First-principles data

C2 N3 Ti5 (space group C2/m, No. 12), (001) in-plane biaxial strain of +1.5%, no out-of-plane cell relaxation | LAK | calculated band-gap energy 0.00 eV
zinc-blende indium monophosphide, uniaxially strained by -0.75% along [110] | GFN1-xTB (tight binding) | mean atomic volume 26.6 Å3/atom [measured: unstrained InP (F-43m): volume = 25.27 Å³/atom (diffraction)]
ordered Mg0.5Cd0.25Zn0.25Se (space group P3m1, No. 156) | PBEsol | mean atomic volume 25.7 Å3/atom
N4 Nb2 Ta1 Zr1 (space group P3m1, No. 156) | SevenNet-l3i5 (machine-learned potential) (remark: without LO-TO splitting) | maximum zone-center phonon frequency (no LO-TO splitting) 718 1/cm
ordered BaSe0.5S0.5 (space group P4/mmm, No. 123), +3.6% (001) biaxial strain | MACE-MPA-0+D3(BJ) (machine-learned potential) (remark: without LO-TO splitting) | maximum zone-center phonon frequency (no LO-TO splitting) 162 1/cm
zinc-blende ZnS (space group F-43m) | GW (G₀W₀@PBE) | calculated band-gap energy 3.11 eV [measured: band gap = 3.6 eV (β, 0 K)]
Nb1 O4 Ti1 (space group Cmmm, No. 65) | PBEsol | mean atomic volume 11.0 Å3/atom
Li1 Mg2 Sn1 (space group Cm, No. 8), under +1.5% shear between [100] and [010] | LDA | density of electronic states g(E) within roughly 0.2 eV on either side of the Fermi level 0.331 states/eV per atom | average Fermi velocity 8.954 10⁵ m/s | strain-induced change in total energy 0.256 meV per atom | σ_shear 0.271 GPa
ordered Ga0.5Al0.5N (space group P3m1, No. 156), (10-10) in-plane biaxial strain of +1.5%, no out-of-plane cell relaxation | PBEsol | strain-induced change in total energy 6.814 meV per atom | mean in-plane stress (negative in compression) 6.602 GPa
ordered Mn2Ga0.5Al0.5C (space group P-6m2, No. 187) | optB88-vdW | density of electronic states g(E) within roughly 0.2 eV on either side of the Fermi level 0.634 states/eV per atom | near-EF spin polarization -22.02 % | highest spin magnetic moment among all atomic sites 1.687 μ_B
SnSi2C3 (space group Cm), +0.75% biaxial strain in the (001) plane | WC | calculated minimum direct energy gap 1.290 eV
Ga3P2As (space group P3m1) | PBEsol (remark: doubtful) | orientationally averaged electronic relative permittivity εr,∞ 11.65
barium ferroniobate (space group P4/mmm, No. 123), -1% (110) biaxial strain | r2SCAN+rVV10 (remark: not the ground state) | density of electronic states g(E) within roughly 0.2 eV on either side of the Fermi level 0.132 states/eV per atom | near-EF spin polarization -45.54 % | highest spin magnetic moment among all atomic sites 3.994 μ_B
Cu2O (space group Pn-3m), +2% biaxial strain in the (111) plane | r2SCAN (remark: doubtful: it includes the strain energy of another functional's geometry) | strain-induced change in total energy 3.328 meV per atom
Ti3AlN (space group Pm-3m), +3% uniaxial strain along [110] | r2SCAN | uniaxial stress σ (positive in tension) 2.270 GPa
Ge4 Lu2 V3 (space group P21/c, No. 14) | PBE | highest spin magnetic moment among all atomic sites 0.000 μ_B
2H-AuAlO2, +1% (0001) biaxial strain | GLLB-SC | calculated minimum direct energy gap 2.875 eV
Mo2 S8 V1 W1 (space group P3m1, No. 156), +3% (0001) biaxial strain | PBE+D3(BJ) | calculated band-gap energy 0.00 eV
vacancy-ordered double perovskite Cs2SnCl6 (space group Fm-3m) | r2SCANh | calculated minimum direct energy gap 3.965 eV [measured: optical gap = 3.97 eV (cubic vacancy-ordered double perovskite, powder, UV-visible reflectance/absorption)]
Al1 Ga1 In1 P3 (space group P3m1, No. 156) | GFN1-xTB (tight binding) | bulk modulus B0 71 GPa
F1 N1 Sn2 (space group Pmn21, No. 31) | optB88-vdW | mean atomic volume 19.8 Å3/atom
Na2 O3 Sb2 Se1 (space group Imm2, No. 44) | PBE+D3(BJ) (remark: doubtful: the cell isn't fully relaxed) | heat of formation -1.00 eV per atom
Ga1 La1 Pb1 (space group P63/mmc, No. 194) | PBEsol | density 8.616 g/cm3 | average nearest-neighbour interatomic distance 2.939 Å | lattice parameter a 4.664 Å | unit cell dimension c 8.508 Å | average of the 3 shortest interatomic distances from the Ga site 2.693 Å
bcc elemental iron | PBEsol | mean atomic volume 10.9 Å3/atom [measured: volume = 11.77 Å³/atom (300 K, diffraction)]
Co4 Ta1 V1 (space group F-43m, No. 216), under uniaxial strain of -3.6% in the [001] direction, other dimensions fixed | CHGNet 0.3.0 (machine-learned potential) | strain-induced change in total energy 14.57 meV per atom | uniaxial stress σ (positive in tension) -12.26 GPa
Al4 Lu1 Na1 (space group Pm, No. 6) | PBEsol | density of electronic states g(E) within roughly 0.2 eV on either side of the Fermi level 0.450 states/eV per atom
Cu3 P1 Te4 (space group I-42m, No. 121), +2% (100) biaxial strain | MACE-MPA-0 (machine-learned potential) | mean atomic volume 26.7 Å3/atom
HfV (space group Pm-3m) | PBEsol (remark: not the ground state) | magnetization M 0.87 Bohr magnetons per atom
Al2 Mo1 O6 (space group P42/mnm, No. 136) | PBE | harmonic mean of the directional hole effective masses 1.816 m₀ | VRH shear modulus G 122.6 GPa | Hill-averaged Young's modulus 307.2 GPa | elastic stiffness c11 287.0 GPa | elastic stiffness c12 170.8 GPa
γ-MoC (space group P-6m2) | LDA | mean atomic volume 10.0 Å3/atom
LaFeGe (space group P-62m) | PBEsol | magnetization M 0.80 Bohr magnetons per atom
HfCr2N3 (space group I4/mmm) | r2SCAN | density of electronic states g(E) within roughly 0.2 eV on either side of the Fermi level 0.226 states/eV per atom | near-EF spin polarization 15.77 % | highest spin magnetic moment among all atomic sites 2.869 μ_B